Computed values

Within r2SCAN0, Sn2Zr3Se8 in C2/m is found to have a calculated widest gap near the Fermi level of 1.995 eV and a calculated gap between filled and empty levels of 1.995 eV.
cubic Ca6TiO8 in Fm-3m, no. 225 was studied in hybrid DFT (HSE06), where its calculated widest gap near the Fermi level equals 5.177 eV and its calculated gap between filled and empty levels equals 5.177 eV.
B substituting for Al (site 1 of 3) in GaAl5As6 in C222 (1 in 10) was studied in hybrid DFT (HSE06), where its calculated widest gap near the Fermi level equals 1.866 eV and its calculated gap between filled and empty levels equals 1.866 eV.
Within DFT (r2SCAN), a Rb-for-Ba substitution (RbBa) (site 1 of 2) in orthorhombic Ba2WO5 in Pnma, no. 62 (1 in 8) is found to have a calculated widest gap near the Fermi level of 3.165 eV and a calculated gap between filled and empty levels of 0.000 eV. When undoped Ba2WO5 (Pnma) is measured, the band gap is 3.9 eV (powder, UV-vis diffuse reflectance).
Within GFN1-xTB (tight binding), rhombohedral B3N2As in R32, no. 155 (remark: doubtful: it relaxed to a cell whose proportions differ from the given one's by over 8%) is found to have a calculated widest gap near the Fermi level of 1.613 eV and a calculated gap between filled and empty levels of 1.613 eV.
A neutral Sr antisite on the Cd site (SrCd) in orthorhombic Sr2CdO3 in Imm2, no. 44 (30-atom cell) was studied in DFT (PBEsol), where its calculated widest gap near the Fermi level equals 1.876 eV and its calculated gap between filled and empty levels equals 1.876 eV.
Within CAM-B3LYP, a neutral Te antisite on the Cd site (TeCd) (next to 1 Se and 3 Te) in trigonal MgCd3SeTe3 in P3m1, no. 156 (32-atom cell) is found to have a calculated widest gap near the Fermi level of 3.197 eV and a calculated gap between filled and empty levels of 3.197 eV.
Within hybrid DFT (HSE06), orthorhombic MoI3 in Pmmn, no. 59 is found to have a calculated widest gap near the Fermi level of 2.533 eV, a calculated gap between filled and empty levels of 2.533 eV and a largest spin moment on one atom of 2.313 μB.
Within hybrid DFT (HSE06), In4Al3PAs6 in R3m is found to have a calculated widest gap near the Fermi level of 1.211 eV and a calculated gap between filled and empty levels of 1.211 eV.
rhombohedral BeCd4SSe4 in R3m, no. 160 was studied in PBE0-1/3+SOC, where its calculated widest gap near the Fermi level equals 2.827 eV and its calculated gap between filled and empty levels equals 2.827 eV.
A neutral In-on-Al antisite (site 3 of 3) in InGa4Al3Se8 in P3m1 (64-atom cell) was studied in rVV10, where its calculated widest gap near the Fermi level equals 0.627 eV and its calculated gap between filled and empty levels equals 0.627 eV.
Within HISS, a neutral N self-interstitial (N_i) in monoclinic GaAl4B3N8 in Cm, no. 8 (48-atom cell) is found to have a calculated widest gap near the Fermi level of 2.998 eV, a calculated gap between filled and empty levels of 2.981 eV, a net spin moment of the cell of 1 μB and a largest spin moment on one atom of 0.262 μB.
A neutral O vacancy (VO) (site 1 of 3) in monoclinic BaO6Br2 in C2/c, no. 15 (36-atom cell) was studied in mTASK, where its calculated widest gap near the Fermi level equals 3.997 eV and its calculated gap between filled and empty levels equals 3.997 eV.
trigonal Cd5ZnS2Se4 in P31m, no. 157 was studied in hybrid DFT (HSE06), where its calculated widest gap near the Fermi level equals 1.864 eV and its calculated gap between filled and empty levels equals 1.864 eV.
Within hybrid DFT (HSE06), a neutral Ca vacancy (VCa) in monoclinic CaMgPO4F in C2/c, no. 15 (32-atom cell) is found to have a calculated widest gap near the Fermi level of 6.452 eV, a calculated gap between filled and empty levels of 0.694 eV, a net spin moment of the cell of 2 μB and a largest spin moment on one atom of 0.388 μB.
Within HSE06+D3(BJ), trigonal HfZrSn2Se8 in P3m1, no. 156 is found to have a calculated widest gap near the Fermi level of 0.840 eV and a calculated gap between filled and empty levels of 0.840 eV.
Within hybrid DFT (HSE06), delafossite CuAlO2 in R-3m, no. 166 is found to have a calculated widest gap near the Fermi level of 3.485 eV and a calculated gap between filled and empty levels of 3.485 eV.
A neutral Ca antisite on the Sr site (CaSr) in tetragonal Sr2CaSbBr3 in P4/mmm, no. 123 (28-atom cell) was studied in hybrid DFT (HSE06), where its calculated widest gap near the Fermi level equals 2.259 eV and its calculated gap between filled and empty levels equals 2.259 eV.
A Ge-for-Bi substitution (GeBi) in monoclinic Cs2LaBiSe4 in P2/m, no. 10 (1 in 4) was studied in r2SCAN+rVV10, where its calculated widest gap near the Fermi level equals 1.405 eV and its calculated gap between filled and empty levels equals 0.177 eV.
Se substituting for S (site 2 of 3) in Y3CuGeS7 in P63 (1 in 28) was studied in DFT (LDA), where its calculated widest gap near the Fermi level equals 1.734 eV and its calculated gap between filled and empty levels equals 1.734 eV. When undoped Y3CuGeS7 (hexagonal, P63) is measured, the band gap is 2.12 eV (approximate value).
Within hybrid DFT (HSE06), a Ge-for-Si substitution (GeSi) in β-Lu2Si2O7 (1 in 8) is found to have a calculated widest gap near the Fermi level of 6.398 eV and a calculated gap between filled and empty levels of 6.398 eV. When undoped Lu2Si2O7 (C2/m) is measured, the optical gap is 7.15 eV (10 K, exciton peak in synchrotron VUV luminescence excitation).
Within hybrid DFT (HSE06), a Gd-for-Ti substitution (GdTi) in cubic SrTiO3 in Pm-3m, no. 221 (7.14% Gd) (remark: doubtful: the cells may differ in a second way, such as a distortion that only some of them made, so their differences needn't come from the stated change) is found to have a calculated widest gap near the Fermi level of 3.468 eV. Measurements on undoped SrTiO3 (Pm-3m) find a band gap of 3.2 eV (bulk).
trigonal YSc4InN6 in P-3m1, no. 164 was studied in evGW0@r2SCAN, where its calculated widest gap near the Fermi level equals 1.155 eV and its calculated gap between filled and empty levels equals 1.155 eV.
Within r2SCAN+D3(BJ), a Sn-for-As substitution (SnAs) (site 5 of 5) in monoclinic GaAl5As5Sb in Pm, no. 6 (1 in 20) is found to have a calculated widest gap near the Fermi level of 1.208 eV and a calculated gap between filled and empty levels of 0.000 eV.